* InMnNb6 [Pm-3]: GGA-PBEsol cell volume per atom 17.0 Å³/atom
* Ag3BrI2 [Imm2]: MS-PBEl cell volume per atom 34.4 Å³/atom
* Sn2Ni3Co [P-3m1]: GGA-PBEsol cell volume per atom 13.3 Å³/atom
* AlMnRuZr [F-43m], +0.8% uniaxial strain along [001]: PET-OMat-S (machine-learned potential) cell volume per atom 15.3 Å³/atom
* Cd4MgS3Te2 [R3m], +3% uniaxial strain along [0001]: r²SCAN cell volume per atom 29.1 Å³/atom
* Al6NiCu3Co2 [Pm], +3% uniaxial strain along [001]: r²SCAN cell volume per atom 12.3 Å³/atom
* ZrNbCu2Sn4 [Cmm2], Cmm2 order: GGA-PBEsol cell volume per atom 18.9 Å³/atom
* 2H delafossite CrCuO2, spins parallel: r²SCAN cell volume per atom 11.0 Å³/atom; vs lab value: CrCuO2 (P63/mmc): volume 10.92 Å³/atom (diffraction)
* PtSnZrSe6 [P3m1]: r2SCAN+D3(BJ) cell volume per atom 24.3 Å³/atom
* W2ZnY2Pb2O12 [R-3]: SevenNet-l3i5 (machine-learned potential) cell volume per atom 13.3 Å³/atom
* C4H6Se2 [P21/c]: PET-OMAD-S+D3(BJ) (machine-learned potential) (remark: doubtful: it relaxed to a cell whose proportions differ from the given one's by over 8%) cell volume per atom 11.3 Å³/atom
* beta-MoSi2 [P6222], +1.5% uniaxial strain along [0001]: SevenNet-0 (machine-learned potential) cell volume per atom 13.6 Å³/atom; vs lab value: unstrained MoSi2 (I4/mmm): volume 13.42 Å³/atom (diffraction)